Computed values

Formula & Space group & System & measured & Method & Remark & Result \\
\hline
hexagonal VB$_2$ & - & at 15 GPa & VB2 (P6/mmm) at ambient pressure: Young's modulus 510 GPa & PET-OMAD-S (machine-learned potential) & - & shear modulus (VRH average) 257.9 GPa; modulus of elasticity (Hill average) 608.0 GPa; elastic stiffness coefficient c$_{11}$ 706.0 GPa; elastic stiffness coefficient c$_{12}$ 149.3 GPa; elastic stiffness coefficient c$_{13}$ 161.4 GPa; elastic stiffness coefficient c$_{33}$ 510.0 GPa \\
6H-SiC & #186 & - & SiC (3-layer polytype, F-43m): highest zone-centre phonon 795 cm⁻¹ (Raman) & PBEsol & without LO-TO splitting & highest optical phonon frequency at Γ 936 cm-1 \\
zincblende ZnS & #216 & -1% uniaxial strain along [110] & unstrained ZnS (F-43m): volume 19.78 Å³/atom (diffraction) & MACE-MPA-0 (machine-learned potential) & - & mean atomic volume 20.1 Å³ per atom \\
HfTi3C4 & Pm-3m & - & - & PBEsol & - & polycrystalline longitudinal sound velocity 8.385 km s⁻¹; aggregate shear-wave velocity V$_S$ 5.100 km s⁻¹; Debye temperature from elastic constants 764.7 K \\
Be & #194 & - & - & PBEsol & doubtful & DOS near E$_F$ (about ±0.2 eV) 0.059 states/eV per atom \\
ScAlN2 & R3m & -0.5% uniaxial strain along [1-100] & - & PBEsol & - & a 3.238 Å; c 16.20 Å; D$_{calc}$ 3.373 g/cc; ⟨d$_{NN}$⟩ 1.946 Å; shortest Al nearest-neighbour distance 1.896 Å; maximum distance from Al to its first-shell neighbors 1.967 Å \\
As1 Na1 Zn1 & #129 & -1.5% biaxial strain in the (001) plane & - & PBEsol & without LO-TO splitting & highest optical phonon frequency at Γ 231 cm-1 \\
3R-CaSi2 & R-3m & - & - & PBE & - & DOS near E$_F$ (about ±0.2 eV) 0.234 states/eV per atom; average Fermi velocity 4.054 10⁵ m/s; ħω_p (directional average) 2.405 eV; intraband plasma frequency ω$_p$ (E ∥ ab) 2.108 eV; Drude ħω_p (c-axis component) 2.909 eV; direction-averaged resistivity scaling figure of merit (ρ$_{0λ}$) 39.66 10⁻¹⁶ Ω m² \\
Al3 Ba3 Ge2 H3 Si1 & #146 & - & - & PBEsol & - & theoretical E$_{gap}$ 0.65 eV \\
AgInTe2 & I-42d & - & volume 33.02 Å³/atom (diffraction) & PBEsol & - & mean atomic volume 33.0 Å³ per atom \\
zincblende InAs & #216 & - & volume 27.79 Å³/atom (diffraction) & PBEsol & - & mean atomic volume 28.3 Å³ per atom \\
Ag1 Bi1 Cl6 Rb2 & #225 & - & - & SCAN & - & conduction-band effective mass 0.38 m₀ \\